B1 NaBr: theory against experiment

Debye temperature. Calculations give 219 K with vdW-DF2, 228 K with r2SCAN, 215 K with HSE06, 209.5 K with MACE-MPA-0 (machine-learned potential), 229.9 K with LDA, 239 K with LAK, 207.7 K with TPSS, 223.5 K with optB88-vdW, 227 K with MS2, 201 K with BLYP, 221 K with rev-vdW-DF2, 208.6 K with PBE, 227.7 K with PET-MAD-S 1.6 (machine-learned potential) and 216 K with PBE0. Measurements give 225 K (measured at about half the Debye temperature) and 224.6 K (from elastic constants, ultrasonic elastic constants at low temperature).

Grüneisen parameter at 300 K. Calculations give 1.649 with LDA, 1.76 with PBE, 1.658 with PET-OMAD-S (machine-learned potential) and 1.661 with PBEsol. Experiment gives 1.55 (expansion), 1.57 (298 K), 1.65 (NaCl structure, from thermal data) and 1.72 (NaCl structure, 298 K, thermal expansion data).

TO phonon. Calculations give 153 cm⁻¹ with LDA, 121 cm⁻¹ with PET-OMat, harmonic, on a structure that the potential relaxed and DFT didn't, 106 cm⁻¹ with BLYP, 143 cm⁻¹ with vdW-DF3-opt2, 139 cm⁻¹ with r2SCAN, 155 cm⁻¹ with HSE06+D3, 128 cm⁻¹ with PBE0, 133 cm⁻¹ with revTPSS, 137 cm⁻¹ with HSEsol, 115 cm⁻¹ with B3LYP, 122 cm⁻¹ with PBE, 126 cm⁻¹ with HSE06, 136 cm⁻¹ with PBEsol and 141 cm⁻¹ with optB88-vdW. Experiment gives 135 cm⁻¹ (far-infrared spectroscopy) and 134 cm⁻¹ (infrared reflectivity oscillator fit).

Volume. Calculations give 25.85 Å³/atom with r2SCANh, 27.54 Å³/atom with SevenNet-l3i5 (machine-learned potential), 25.75 Å³/atom with MACE-MPA-0+D3(BJ) (machine-learned potential), 26.89 Å³/atom with revTPSS, 26.03 Å³/atom with PBEsol, 26.59 Å³/atom with optB88-vdW, 26.91 Å³/atom with HSE06, 24.55 Å³/atom with PBEsol+D3(BJ), 24.28 Å³/atom with LDA, 26.16 Å³/atom with r2SCAN, 26.3 Å³/atom with rev-vdW-DF2, 27.49 Å³/atom with PBE, 29.46 Å³/atom with revPBE and 27.5 Å³/atom with PET-OMat-S (machine-learned potential). In the lab it is 26.64 Å³/atom (diffraction) and 26.65 Å³/atom (305 K, diffraction).